When Sn3HfSe8 [P-3m1] is calculated with HSE06+D3(BJ), the calculated E_gap is 0.86 eV. We ran LDA on CrCu2S4 [P-42m] (under biaxial strain of +2% in the (001) plane) and found that its calculated E_gap is 0.15 eV. When NbKF6 [Fm-3m] is calculated with evGW0@PBEsol, the calculated E_gap is 11.74 eV. We ran r²SCAN+D3(BJ)-ATM on In3GaAl2N6 [P3m1] (+2.4% biaxial strain in the (0001) plane) and found that its calculated E_gap is 0.93 eV. We ran LDA on HfCaN2 [I41/amd] (remark: doubtful: the gap is so narrow that the bands may be crossed or inverted) and found that its calculated E_gap is 0.03 eV. We ran v2-sregTM on Ru4Nb5Hf3 [I4/mmm] (+2% strain applied along the [001] axis) and found that its calculated E_gap is 0.00 eV. We ran HSE12s+SOC on Al4YSr [F-43m] (under biaxial strain of -1% in the (110) plane) and found that its calculated E_gap is 0.00 eV. When CdAs2 [I4122] (under biaxial strain of -3% in the (001) plane) is calculated with PBE0, the calculated E_gap is 1.20 eV. When unstrained CdAs2 (I4122) is measured, the band gap is 1.0 eV (approximate value, crystalline). When NbP2 [P6/mmm] is calculated with HSE06, the calculated E_gap is 0.00 eV. When HgLi2SiS3Se [Cm] is calculated with B1WC, the calculated E_gap is 2.57 eV. We ran r2SCAN on Au2RbCsO4 [Amm2] (2 GPa) and found that its calculated E_gap is 1.87 eV. We ran rVV10 on Pb2VBr6 [C2/m] (lattice parameters set to VPb2I6 values) and found that its calculated E_gap is 0.74 eV. When Cd3HgSe4 [Pm-3m] is calculated with HSE03, the calculated E_gap is 0.00 eV. We ran HSE06 on Zn3CdO2S2 [C2] and found that its calculated E_gap is 2.13 eV. We ran HSE03 on ZnAu2Y3 [P4/mmm] and found that its calculated E_gap is 0.00 eV. When Ga2Sc6N [Fm-3m] is calculated with LDA (VWN), the calculated E_gap is 0.00 eV. We ran DD-r²SCANH on HgCaC4N4S4 [I-4] and found that its calculated E_gap is 4.61 eV. When TaVCSe2 [P3m1] ((11-20) in-plane biaxial strain of +1.5%, no out-of-plane cell relaxation) is calculated with r²SCAN+SOC, the calculated E_gap is 0.00 eV. When PbS [F-43m] is calculated with HSE06, the calculated E_gap is 1.30 eV. Experiment gives PbS (phase not stated) a band gap of 0.41 eV (direct, bulk). We ran r²SCAN50 on TeSe3O [P1] (under biaxial strain of +1% in the (010) plane) and found that its calculated E_gap is 4.45 eV. We ran SCAN+rVV10 on AlRbSiO4 [I-4] (lattice parameters set to KAlSiO4 values) and found that its calculated E_gap is 5.34 eV. When Al2GaN3 [P4/nmm] is calculated with HSE06, the calculated E_gap is 3.77 eV. Experimentally, Al2GaN3 (alloy, P63mc) has a band gap of 4.87 eV (film, optical transmittance and reflectance). We ran vdW-DF2 on NaKAsH [P3m1] and found that its calculated E_gap is 0.49 eV. We ran GAM on AlHf4N4 [I4/m] and found that its calculated E_gap is 0.00 eV.